First-principles data

formula & space group & system & observed & functional & remark & result \\
\hline
Al1 Bi1 O3 & R-3 & (0001) biaxial strain, ε = +1.2% & - & HSE06@PBE & - & theoretical smallest direct gap 4.405 eV \\
Ba1 O6 Sr1 Ti2 & P4/mmm & lattice parameters set to BaSrZr2O6 values & Ba0.5Sr0.5TiO3 (alloy, Pm-3m): optical gap 3.96 eV (film) & r²SCAN & - & theoretical band gap 1.85 eV \\
Cd2 Mg2 S3 Se1 & Cmmm & - & - & r²SCAN & doubtful: it includes the strain energy of another functional's geometry & formation energy -1.12 eV/atom \\
wurtzite AlP & P63mc & +2% uniaxial strain along [1-100], other dimensions held & - & PET-OMAD-S (machine-learned potential) & - & lowest optical phonon at the zone centre (negative if imaginary) 98.82 cm⁻¹ \\
C2 N3 V5 & R-3m & - & - & PBE & - & formation energy -0.79 eV/atom \\
Ti3Cr2N5 & C2/m & +1.6% biaxial strain in the (010) plane, other dimensions held & - & PBE & - & magnetic moment 0.43 μB/atom \\
θ-TaN & P-6m2 & - & - & PBEsol & - & lowest optical phonon at the zone centre (negative if imaginary) 532.6 cm⁻¹ \\
C1 N2 Sr1 & R-3m & - & - & AM05 & without LO-TO splitting & highest zone-center phonon 710 cm-1 \\
Tb2Ni3B6 & Cmmm & - & - & PBE & - & formation energy -0.56 eV/atom \\
CrPSe4 & - & sheet & - & PBEsol & - & lattice constant a 7.469 Å; lattice constant b 11.47 Å; mean distance to the nearest neighbour 2.268 Å; height between the outermost atoms 3.810 Å; shortest distance from P to its first shell of neighbours 2.197 Å; longest distance from P to its first shell of neighbours 2.277 Å \\
Ge1 O8 Si1 Sn2 & C2 & - & - & PBEsol & - & theoretical band gap 2.63 eV \\
Mn1 Nb1 O4 & I-4m2 & - & - & vdW-DF-C09 & - & density of states within about 0.2 eV of the Fermi level 0.212 states/eV per atom; spin polarisation near the Fermi level 68.43 %; largest spin moment on one atom 3.439 μB \\
Ge1 Ir4 Si1 & P-6m2 & - & - & rVV10 & doubtful: it includes the strain energy of another functional's geometry & formation energy -0.03 eV/atom \\
N5 Nb4 Ta1 & Amm2 & (001) biaxial strain, ε = -1.6% & - & PBEsol & - & density of states within about 0.2 eV of the Fermi level 0.110 states/eV per atom; energy relative to the unstrained cell 13.16 meV/atom; mean in-plane stress, positive in tension -12.71 GPa \\
rock-salt CrN & Fm-3m & - & volume 8.92 Å³/atom (diffraction) & SCAN & not the ground state; doubtful & volume 9.2 Å³/atom \\
Ag1 As1 H4 O4 & P2/m & - & - & PBE+D3(BJ) & - & hole mass (harmonic mean over directions) 1.394 m_e \\